Calculated properties

sodium gold copper oxide Na$_{6}$AuCuO$_{4}$ (#65) | MACE-MPA-0 (machine-learned potential) | compression modulus 38 GPa
molybdenum rhenium sulfide MoReS$_{4}$ (#59) | PBE+D3(BJ) | compression modulus 56 GPa
InGa2Al3P6 (P31m) | GFN1-xTB (tight binding) | compression modulus 71 GPa
CoZnTe2 (P-3m1) | DFT (PBEsol) | compression modulus 90 GPa
SnGe$_{3}$S$_{7}$Se (#156) | PET-OMAD-S+D3(BJ) (machine-learned potential) | compression modulus 48 GPa
SnGeS2Se2 (C2/m) | DFT-LDA | compression modulus 39 GPa
intermetallic W$_{2}$Mo$_{5}$ (#12) | EAM (force field) | compression modulus 293 GPa
Nb$_{3}$AsP$_{2}$ (#8) | PET-OMat-S (machine-learned potential) | compression modulus 175 GPa
MgZnO2 (R3m) | DFT (PBEsol) | compression modulus 131 GPa
WGeSi (Cmmm) | PET-MAD-S 1.6 (machine-learned potential) | compression modulus 190 GPa
B2 MgAu | PET-MAD-S 1.6 (machine-learned potential) | compression modulus 76 GPa
Al$_{3}$GaPSb$_{3}$ (#38) | DFT (PBEsol) | compression modulus 57 GPa
Ba2MoWO8 (I-4) | PET-OMAD-S (machine-learned potential) | compression modulus 60 GPa
InAl4Sb5 (Imm2) | DFT (PBE) | compression modulus 47 GPa
SiCO$_{4}$ (#20) | MACE-MPA-0 (machine-learned potential) | compression modulus 54 GPa
Zr2Sn3S5Se5 (P3m1) | PET-OMat-S+D3(BJ) (machine-learned potential) | compression modulus 36 GPa
NaBiSSe (#160) | PET-MAD-S 1.6 (machine-learned potential) | compression modulus 39 GPa
Sb$_{2}$Te$_{3}$ (#62) | PET-OMAD-S+D3(BJ) (machine-learned potential) | compression modulus 37 GPa; vs experiment: Sb2Te3 (R-3m): bulk modulus 30.2 GPa (powder, high-pressure X-ray diffraction)
scandium aluminum oxide ScAlO$_{3}$ (#155) | DFT (PBE) | compression modulus 199 GPa; vs experiment: ScAlO3 (Pnma): bulk modulus 218 GPa (isothermal equation of state from diffraction to 5.2 GPa)
Cd$_{2}$SeS (#115) | DFT (r2SCAN) | compression modulus 57 GPa
W2MoGeSi5 (Cm) | PET-MAD-S 1.6 (machine-learned potential) | compression modulus 192 GPa
Ni$_{2}$GeSi (#31) | PET-OMat-S (machine-learned potential) | compression modulus 148 GPa
Al$_{7}$AsSb$_{6}$ (#160) | PET-OMAD-S (machine-learned potential) | compression modulus 53 GPa
Sb$_{2}$SeTe$_{2}$ (#6) | MACE-MPA-0+D3(BJ) (machine-learned potential) | compression modulus 33 GPa; vs experiment: Sb2SeTe2 (R-3m): bulk modulus 44 GPa (powder, high-pressure X-ray diffraction)